With hybrid DFT (HSE06), we obtain for Sr₂HfMoO₆ (No. 225) (fixed Ba₂HfMoO₆ cell) a largest atomic spin magnetic moment of 1.685 Bohr magnetons.
With DFT (r2SCAN), we obtain for Cs₂CuMnI₅Cl (No. 42) (UUD spin structure) a largest atomic spin magnetic moment of 3.937 Bohr magnetons and a ΔE vs. the calculation with initially parallel spins of 10.96 meV per Mn atom.
Calculations on In2MnZnF6 (Fm-3m) with PBEsol+U yield a largest atomic spin magnetic moment of 4.241 Bohr magnetons, a ν_VRH of 0.365, a polycrystalline longitudinal sound velocity of 4.526 km/s, an aggregate shear-wave velocity VS of 2.087 km/s and a θD from the mean sound velocity of 287.1 K.
When unstrained NiWO4 (P2/c) is measured, the ordered moment is 2.25 μB (single crystal, for Ni, single-crystal neutron diffraction). With hybrid DFT (HSE06), we obtain for monoclinic NiWO₄ ([010] axis strained uniaxially by +4.5%) a largest atomic spin magnetic moment of 1.748 Bohr magnetons, an energy difference ΔE with respect to the unstrained lattice of 11.32 meV per atom and a tension-positive uniaxial stress of 7.593 GPa.
Calculations on Tl₂MnSnTe₄ (No. 121) with DFT (r2SCAN) yield a largest atomic spin magnetic moment of 4.372 Bohr magnetons.
With hybrid DFT (HSE06), we obtain for ZnMn₂SnO₆ (No. 146) (↑↓↑↓ spin stacking of (0001) planes) a largest atomic spin magnetic moment of 4.528 Bohr magnetons.
Calculations on CrSnO₂ (No. 194) (up-down-up-down spin configuration) with AM05 yield a largest atomic spin magnetic moment of 2.835 Bohr magnetons and a magnetic energy difference ΔE vs. the FM-start calculation of 3.374 meV per Cr atom.
With hybrid DFT (HSE06), we obtain for VO₂ (No. 88) (fixed NbO₂ cell) (remark: doubtful: differences from other cells or methods may come from unequal k-meshes, smearings or other settings) a largest atomic spin magnetic moment of 0.877 Bohr magnetons.
With DFT-PBEsol, we obtain for NpH₃ (No. 164) (under biaxial strain of +3.6% in the (0001) plane, other dimensions fixed) (remark: doubtful: the result may have an error that comes from the set-up or the analysis) a largest atomic spin magnetic moment of 2.862 Bohr magnetons.
Calculations on ReF₆ (No. 148) with DFT (r2SCAN) yield a largest atomic spin magnetic moment of 0.530 Bohr magnetons.
Calculations on TiHf₂VO₈ (No. 21) ((100) biaxial strain, ε = -2%) with hybrid DFT (HSE06) yield a largest atomic spin magnetic moment of 0.870 Bohr magnetons.
With hybrid DFT (HSE06), we obtain for BaVO₃ (No. 11) (fixed SrVO₃ cell) a largest atomic spin magnetic moment of 0.980 Bohr magnetons.